Computed values

According to r2SCAN, the (100) facet of Bi2CoFeO6 [P4mm, No. 99] has a γ_surf of 0.90 J m⁻².
According to r2SCAN, Ga3Ti5 [P63/mcm, No. 193] (non-spin-polarized) has an average volume per atom of 16.4 Å³ per atom. Measurements on Ga3Ti5 (P63/mcm) find a volume of 16.55 Å³/atom (diffraction).
At the r2SCAN level, LiCaAsO4 [Pnma] shows a ρ of 3.42 g/cm3, an E_hull (compound itself excluded from the hull) of 13 meV/atom and a cohesive energy of 4.88 eV atom⁻¹.
According to r2SCAN, B2 MnNi [Pm-3m] has a largest local moment of 3.78 μ_B, a saturation magnetization of 2.25 T, a modulus of the electron spin polarization P(EF) of 39 % and an energy of the lowest non-ferromagnetic order relative to the ferromagnetic state of 139 meV per magnetic atom.